According to DFT (PBE), the (10-10) surface of HfTi2C3 (space group P-3m1) (5.5 Å film) has an E_surf of 3.95 J m-2.
According to WC, neutral V_As (site 1 of 2) in Ga5N2As3 (space group Cm) (periodic cell with 30 atoms) (remark: doubtful) has a net magnetic moment of the simulation cell (spin only) of 0.086 μB and a maximum site-projected spin moment of 0.019 μB.
When PbSe (Fm-3m) is measured, the smallest direct gap is 0.29 eV (rocksalt, 300 K). According to DFT (r2SCAN), rock-salt PbSe (space group Fm-3m) has a calculated E_g^dir of 0.717 eV.
At the PBEsol+D3(BJ) level, Ge_Al in AlInO3 (space group R3c) (1 in every 8 substituted) (remark: doubtful: it includes the strain energy of another functional's geometry) shows a substitutional energy of 5.08 eV.
According to AM05, a (10-10)-oriented NbScC2 surface (space group R-3m) (5.5 Å thick film) has a density of states within about 0.2 eV of the Fermi energy of 0.689 states/eV per atom.
In the lab, TiN (Fm-3m) shows a work function of 4.7 eV. According to DFT (LDA), a (001)-oriented rock salt titanium nitride surface (16.8 Å thick film) has a work function Φ of 3.22 eV.
At the DFT (PBE) level, SiGe5N8 (space group Cc) shows a calculated maximum gap around the Fermi energy of 2.800 eV and a calculated energy gap between occupied and unoccupied states of 2.800 eV.
At the r2SCAN+rVV10 level, a (11-20)-oriented Al2AsSb surface (space group R3m) (6.3 Å thick film) shows an electron affinity of 4.97 eV.
According to DFT (PBEsol), a (110)-oriented ZnZrHf surface (space group I4mm) (4.5 Å thick film) has a work function Φ of 4.24 eV.
At the PET-MAD-S 1.6+D3(BJ) (machine-learned potential) level, Zr2Br5Cl3 (space group P1) shows a G_VRH of 7.44 GPa, a Young's modulus (Voigt–Reuss–Hill average) of 18.61 GPa, a highest Γ-point phonon frequency of the simulation cell of 376.3 cm-1, a ZrCl4–ZrBr4 mixing energy (P2/c endmembers as reference) of -0.933 meV atom⁻¹ and a Poisson's ratio (Hill) of 0.250.
According to DFT (PBE), neutral Ag_Cu in Bi2CuAgLi4 (space group R3m) (periodic cell with 32 atoms) has an avg. 1NN radial relaxation around the defect (+ outward, − inward) of 0.077 angstrom and a largest displacement of a host atom of 0.113 angstrom.
In experiments on Cu (Fm-3m), the mean surface energy is 1.72 J/m² (at melting point). According to DFT (PBE), the (111) face of Cu (copper) (space group Fm-3m) (8.4 Å thick film) has an E_surf of 1.29 J m-2.
According to SevenNet-0 (machine-learned potential), TiZrSi2 (space group Pmc2_1) has a heat of formation of -0.85 eV/atom.
At the PET-OMat-S+D3(BJ) (machine-learned potential) level, HfZrO4 (HZO) (space group P2_1) shows a volume of 11.6 Å3/atom.
According to DFT (PBE), a (110)-oriented ZnMg3O4 surface (space group P4/mmm) (10.6 Å thick film) has an ionization potential (IP) of 4.83 eV.
According to MACE-MPA-0+D3(BJ) (machine-learned potential), Al4As3PO16 (space group I-4) has a K_0 of 20 GPa.
At the MACE-MPA-0+D3(BJ) (machine-learned potential) level, Bi4Sb4S6TeSe5 (space group Pm) shows a K_0 of 34 GPa.
According to PBEsol+D3(BJ), Zn4MgSe5 (space group Cm) has a calculated E_gap of 1.37 eV.
At the r2SCAN+SOC level, GaInTe2 (space group P4/mmm) shows a density of states within about 0.4 eV of the Fermi energy of 0.381 states/eV per atom.
At the PET-OMat-S (machine-learned potential) level, a (110)-oriented Ni2PtFe surface (space group Pmmm) (8.5 Å thick film) shows an E_surf of 1.79 J m-2.
According to DFT (PBEsol), neutral V_Ta in Nb2TaN3 (space group Amm2) (periodic cell with 30 atoms) has a density of states within about 0.4 eV of the Fermi energy of 0.236 states/eV per atom.
Measurements on SnMn3 (P63/mmc) find a volume of 15.77 Å³/atom (diffraction). At the PET-OMat-S (machine-learned potential) level, SnMn3 (space group P6_3/mmc) shows a volume of 14.0 Å3/atom.
According to DFT (PBEsol), Cs3RbF4 (space group Pm-3m) has a static relative permittivity of 11.2.
According to DFT (r2SCAN), the (100) surface of θ-Al2Cu (space group I4/mcm) (9.1 Å film) has an E_surf of 1.48 J m-2.